{"formula": "rhombohedral ordered Ga0.5Al0.5As0.5Sb0.5", "sg": "R3m", "xc": "PET-MAD-S 1.6+D3(BJ) (machine-learned potential)", "polycrystalline shear modulus in the Voigt-Reuss-Hill approximation [GPa]": 33.77, "VRH Young's modulus [GPa]": 85.46, "single-crystal elastic constant C11 [GPa]": 110.9, "single-crystal elastic constant C12 [GPa]": 38.08, "single-crystal elastic constant C13 [GPa]": 30.96, "single-crystal elastic constant C33 [GPa]": 124.2}
{"formula": "tetragonal CdS4Sc2", "sg": "I-4", "xc": "PET-OMAD-S+D3(BJ) (machine-learned potential)", "polycrystalline shear modulus in the Voigt-Reuss-Hill approximation [GPa]": 8.12, "VRH Young's modulus [GPa]": 22.15, "single-crystal elastic constant C11 [GPa]": 34.02, "single-crystal elastic constant C12 [GPa]": 22.79, "single-crystal elastic constant C13 [GPa]": 24.52, "single-crystal elastic constant C33 [GPa]": 33.10}
{"formula": "orthorhombic MoNbRu4Ti2", "sg": "Pmmm", "xc": "PET-MAD-S 1.6 (machine-learned potential)", "polycrystalline shear modulus in the Voigt-Reuss-Hill approximation [GPa]": 65.58, "VRH Young's modulus [GPa]": 175.7}
{"formula": "trigonal ordered TiS0.5Se1.5", "sg": "P3m1", "xc": "rev-vdW-DF2", "polycrystalline shear modulus in the Voigt-Reuss-Hill approximation [GPa]": 17.65, "VRH Young's modulus [GPa]": 46.36, "single-crystal elastic constant C11 [GPa]": 128.7, "single-crystal elastic constant C12 [GPa]": 43.56, "single-crystal elastic constant C13 [GPa]": 15.74, "single-crystal elastic constant C33 [GPa]": 38.86}
{"formula": "Li2AlGa2As", "sg": "P3m1", "xc": "PET-OMAD-S (machine-learned potential)", "polycrystalline shear modulus in the Voigt-Reuss-Hill approximation [GPa]": 25.08, "VRH Young's modulus [GPa]": 64.75, "single-crystal elastic constant C11 [GPa]": 91.95, "single-crystal elastic constant C12 [GPa]": 48.69, "single-crystal elastic constant C13 [GPa]": 26.35, "single-crystal elastic constant C33 [GPa]": 82.74}
{"formula": "rhombohedral CHfSiTa", "sg": "R3m", "xc": "PET-OMat-S (machine-learned potential)", "polycrystalline shear modulus in the Voigt-Reuss-Hill approximation [GPa]": 43.63, "VRH Young's modulus [GPa]": 121.0, "single-crystal elastic constant C11 [GPa]": 262.3, "single-crystal elastic constant C12 [GPa]": 124.2, "single-crystal elastic constant C13 [GPa]": 135.8, "single-crystal elastic constant C33 [GPa]": 290.9}
{"formula": "RuSTe", "sg": "Cm", "xc": "SevenNet-l3i5 (machine-learned potential)", "polycrystalline shear modulus in the Voigt-Reuss-Hill approximation [GPa]": 23.73, "VRH Young's modulus [GPa]": 64.96}
{"formula": "NaMoSe3", "sg": "Pm-3m", "xc": "PET-MAD-S 1.6 (machine-learned potential)", "polycrystalline shear modulus in the Voigt-Reuss-Hill approximation [GPa]": 4.76, "VRH Young's modulus [GPa]": 13.94, "single-crystal elastic constant C11 [GPa]": 69.34, "single-crystal elastic constant C12 [GPa]": 66.69, "single-crystal elastic constant C44 [GPa]": 10.33, "ν_VRH": 0.466}
{"formula": "rhombohedral GeO6Zn2Zr", "sg": "R3", "xc": "rigid-ion Morse (force field)", "polycrystalline shear modulus in the Voigt-Reuss-Hill approximation [GPa]": 106.9, "VRH Young's modulus [GPa]": 275.2, "single-crystal elastic constant C11 [GPa]": 362.4, "single-crystal elastic constant C12 [GPa]": 134.3, "single-crystal elastic constant C13 [GPa]": 145.0, "single-crystal elastic constant C33 [GPa]": 363.6}
{"formula": "chalcopyrite AgGaSe2", "sg": "I-42d", "observed": "C11 80.1 GPa (inelastic neutron scattering), C12 51.6 GPa (inelastic neutron scattering), C13 52.6 GPa (inelastic neutron scattering), C33 70.7 GPa (inelastic neutron scattering)", "xc": "PET-OMat-S (machine-learned potential)", "polycrystalline shear modulus in the Voigt-Reuss-Hill approximation [GPa]": 18.22, "VRH Young's modulus [GPa]": 48.75, "single-crystal elastic constant C11 [GPa]": 68.29, "single-crystal elastic constant C12 [GPa]": 44.78, "single-crystal elastic constant C13 [GPa]": 41.50, "single-crystal elastic constant C33 [GPa]": 61.03}
{"formula": "tetragonal Hg2Te3Zn", "sg": "I-4m2", "xc": "Stillinger-Weber (force field)", "polycrystalline shear modulus in the Voigt-Reuss-Hill approximation [GPa]": 15.85, "VRH Young's modulus [GPa]": 42.62, "single-crystal elastic constant C11 [GPa]": 72.33, "single-crystal elastic constant C12 [GPa]": 29.73, "single-crystal elastic constant C13 [GPa]": 36.44, "single-crystal elastic constant C33 [GPa]": 61.07}
{"formula": "rhombohedral Al3N7Sc3Y", "sg": "R3m", "xc": "PET-OMAD-S (machine-learned potential)", "polycrystalline shear modulus in the Voigt-Reuss-Hill approximation [GPa]": 147.4, "VRH Young's modulus [GPa]": 358.2, "single-crystal elastic constant C11 [GPa]": 424.8, "single-crystal elastic constant C12 [GPa]": 120.0, "single-crystal elastic constant C13 [GPa]": 78.52, "single-crystal elastic constant C33 [GPa]": 479.4}
{"formula": "rhombohedral ordered In0.5Al0.5Sb", "sg": "R3m", "xc": "PBE+D3", "polycrystalline shear modulus in the Voigt-Reuss-Hill approximation [GPa]": 24.54, "VRH Young's modulus [GPa]": 62.43, "single-crystal elastic constant C11 [GPa]": 82.69, "single-crystal elastic constant C12 [GPa]": 29.34, "single-crystal elastic constant C13 [GPa]": 24.38}
{"formula": "hexagonal ordered Ge1.5Sn1.5N4", "sg": "P-6", "xc": "SevenNet-0 (machine-learned potential)", "polycrystalline shear modulus in the Voigt-Reuss-Hill approximation [GPa]": 46.78, "VRH Young's modulus [GPa]": 124.1, "single-crystal elastic constant C11 [GPa]": 177.1, "single-crystal elastic constant C12 [GPa]": 101.6, "single-crystal elastic constant C13 [GPa]": 66.76, "single-crystal elastic constant C33 [GPa]": 251.4}
{"formula": "tetragonal Ge2NbO8Sc", "sg": "I-4", "xc": "MACE-MPA-0 (machine-learned potential)", "polycrystalline shear modulus in the Voigt-Reuss-Hill approximation [GPa]": 71.88, "VRH Young's modulus [GPa]": 192.0, "single-crystal elastic constant C11 [GPa]": 378.5, "single-crystal elastic constant C12 [GPa]": 153.1, "single-crystal elastic constant C13 [GPa]": 123.2, "single-crystal elastic constant C33 [GPa]": 245.4}
{"formula": "trigonal AgCo3Ni2", "sg": "P-3m1", "xc": "SevenNet-l3i5 (machine-learned potential)", "polycrystalline shear modulus in the Voigt-Reuss-Hill approximation [GPa]": 66.37, "VRH Young's modulus [GPa]": 177.5, "single-crystal elastic constant C11 [GPa]": 344.0, "single-crystal elastic constant C12 [GPa]": 159.8, "single-crystal elastic constant C13 [GPa]": 84.64, "single-crystal elastic constant C33 [GPa]": 303.2}
{"formula": "orthorhombic ordered Mg0.5Zn0.5GeO3", "sg": "Pmc21", "xc": "rigid-ion Morse (force field)", "polycrystalline shear modulus in the Voigt-Reuss-Hill approximation [GPa]": 123.3, "VRH Young's modulus [GPa]": 310.4, "ν_VRH": 0.258, "longitudinal wave speed cL in a polycrystal [km s⁻¹]": 8.021, "polycrystalline transverse sound velocity [km s⁻¹]": 4.578, "θD^el [K]": 719.3}
{"formula": "Ga2AlAs3", "sg": "Cm", "xc": "GFN1-xTB (tight binding)", "polycrystalline shear modulus in the Voigt-Reuss-Hill approximation [GPa]": 28.71, "VRH Young's modulus [GPa]": 74.13}
{"formula": "monoclinic NbTaTe5", "sg": "Pm", "xc": "PET-OMAD-S (machine-learned potential)", "polycrystalline shear modulus in the Voigt-Reuss-Hill approximation [GPa]": 20.13, "VRH Young's modulus [GPa]": 53.61, "ν_VRH": 0.332, "longitudinal wave speed cL in a polycrystal [km s⁻¹]": 3.570, "polycrystalline transverse sound velocity [km s⁻¹]": 1.792, "θD^el [K]": 183.8}
{"formula": "bcc Fe", "sg": "Im-3m", "observed": "shear modulus 80.26 GPa (298 K, 99.9% Fe), Young's modulus 207 GPa (ingot iron), C11 237 GPa (α, bcc, single crystal, 298 K), C12 141 GPa (α, single crystal), C44 116 GPa (bcc, 250 K), Poisson's ratio 0.28 (α, bcc)", "xc": "SevenNet-0 (machine-learned potential)", "polycrystalline shear modulus in the Voigt-Reuss-Hill approximation [GPa]": 55.55, "VRH Young's modulus [GPa]": 139.6, "single-crystal elastic constant C11 [GPa]": 120.8, "single-crystal elastic constant C12 [GPa]": 83.14, "single-crystal elastic constant C44 [GPa]": 110.1, "ν_VRH": 0.257}
{"formula": "rhombohedral ordered Cd0.2Hg0.8S", "sg": "R3m", "xc": "MACE-MPA-0 (machine-learned potential)", "polycrystalline shear modulus in the Voigt-Reuss-Hill approximation [GPa]": 15.13, "VRH Young's modulus [GPa]": 41.13, "single-crystal elastic constant C11 [GPa]": 70.83, "single-crystal elastic constant C12 [GPa]": 42.31, "single-crystal elastic constant C13 [GPa]": 33.06, "single-crystal elastic constant C33 [GPa]": 81.23}
{"formula": "hexagonal Al9Co2K", "sg": "P6/mmm", "xc": "MACE-MPA-0 (machine-learned potential)", "polycrystalline shear modulus in the Voigt-Reuss-Hill approximation [GPa]": 44.46, "VRH Young's modulus [GPa]": 110.4, "single-crystal elastic constant C11 [GPa]": 121.3, "single-crystal elastic constant C12 [GPa]": 50.32, "single-crystal elastic constant C13 [GPa]": 42.77, "single-crystal elastic constant C33 [GPa]": 127.1}
{"formula": "orthorhombic Ag3BiGaNi3", "sg": "Pmm2", "xc": "PET-OMat-S (machine-learned potential)", "polycrystalline shear modulus in the Voigt-Reuss-Hill approximation [GPa]": 22.93, "VRH Young's modulus [GPa]": 62.94}
{"formula": "hexagonal PbS", "sg": "P63/mmc", "case": "initialized in the NiAs-type phase", "observed": "PbS (Fm-3m): shear modulus 31.9 GPa (295 K, Voigt-Reuss-Hill average of measured elastic constants), Poisson's ratio 0.27 (295 K, Voigt-Reuss-Hill average of measured elastic constants); PbS (NaCl type, Fm-3m): longitudinal speed of sound 3460 m/s, transverse speed of sound 1910 m/s; PbS (cubic, Fm-3m): Young's modulus 84 GPa (polycrystal, 293 K, isotropic average from single-crystal data)", "xc": "LDA", "polycrystalline shear modulus in the Voigt-Reuss-Hill approximation [GPa]": 27.29, "VRH Young's modulus [GPa]": 71.41, "energy relative to the rock-salt phase [meV/atom]": 68.31, "ν_VRH": 0.308, "longitudinal wave speed cL in a polycrystal [km s⁻¹]": 3.530, "polycrystalline transverse sound velocity [km s⁻¹]": 1.859}
{"formula": "orthorhombic AlAsBiGa", "sg": "I212121", "xc": "PBEsol", "polycrystalline shear modulus in the Voigt-Reuss-Hill approximation [GPa]": 29.70, "VRH Young's modulus [GPa]": 75.37, "ν_VRH": 0.269, "longitudinal wave speed cL in a polycrystal [km s⁻¹]": 3.999, "polycrystalline transverse sound velocity [km s⁻¹]": 2.250, "θD^el [K]": 248.7}
{"formula": "InTlNSb", "sg": "P3m1", "xc": "PET-OMat-S (machine-learned potential)", "polycrystalline shear modulus in the Voigt-Reuss-Hill approximation [GPa]": 5.65, "VRH Young's modulus [GPa]": 16.20, "single-crystal elastic constant C11 [GPa]": 77.70, "single-crystal elastic constant C12 [GPa]": 50.26, "single-crystal elastic constant C13 [GPa]": 21.24, "single-crystal elastic constant C33 [GPa]": 47.02}
{"formula": "wurtzite InP", "observed": "InP (F-43m): shear modulus 33 GPa, Young's modulus 89 GPa", "xc": "PBE", "polycrystalline shear modulus in the Voigt-Reuss-Hill approximation [GPa]": 31.07, "VRH Young's modulus [GPa]": 79.41, "single-crystal elastic constant C11 [GPa]": 104.6, "single-crystal elastic constant C12 [GPa]": 42.33, "single-crystal elastic constant C13 [GPa]": 30.53}
{"formula": "GaAlSb2", "sg": "P3m1", "xc": "PBEsol", "polycrystalline shear modulus in the Voigt-Reuss-Hill approximation [GPa]": 29.33, "VRH Young's modulus [GPa]": 74.18, "single-crystal elastic constant C11 [GPa]": 95.72, "single-crystal elastic constant C12 [GPa]": 35.02, "single-crystal elastic constant C13 [GPa]": 24.77}
{"formula": "TiCuAl2", "sg": "R3m", "xc": "PET-OMat-S (machine-learned potential)", "polycrystalline shear modulus in the Voigt-Reuss-Hill approximation [GPa]": 37.83, "VRH Young's modulus [GPa]": 100.9, "single-crystal elastic constant C11 [GPa]": 140.5, "single-crystal elastic constant C12 [GPa]": 98.49, "single-crystal elastic constant C13 [GPa]": 48.02, "single-crystal elastic constant C33 [GPa]": 246.2}
{"formula": "tetragonal ordered Mg0.5Hg0.5S", "sg": "P-4m2", "xc": "PET-OMat-S (machine-learned potential)", "polycrystalline shear modulus in the Voigt-Reuss-Hill approximation [GPa]": 17.47, "VRH Young's modulus [GPa]": 47.16, "single-crystal elastic constant C11 [GPa]": 82.09, "single-crystal elastic constant C12 [GPa]": 31.39, "single-crystal elastic constant C13 [GPa]": 45.60, "single-crystal elastic constant C33 [GPa]": 61.73}
{"formula": "hexagonal HfNbNi6", "sg": "P-6m2", "xc": "MACE-MPA-0 (machine-learned potential)", "polycrystalline shear modulus in the Voigt-Reuss-Hill approximation [GPa]": 88.04, "VRH Young's modulus [GPa]": 231.0, "single-crystal elastic constant C11 [GPa]": 337.4, "single-crystal elastic constant C12 [GPa]": 149.7, "single-crystal elastic constant C13 [GPa]": 135.9, "single-crystal elastic constant C33 [GPa]": 327.1}
{"formula": "wurtzite AsGa", "observed": "AsGa (F-43m): shear modulus 46.6 GPa; AsGa (zincblende, F-43m): Young's modulus 120 GPa", "xc": "r²SCAN", "polycrystalline shear modulus in the Voigt-Reuss-Hill approximation [GPa]": 46.73, "VRH Young's modulus [GPa]": 115.5, "single-crystal elastic constant C11 [GPa]": 140.6, "single-crystal elastic constant C12 [GPa]": 46.04, "single-crystal elastic constant C13 [GPa]": 27.03}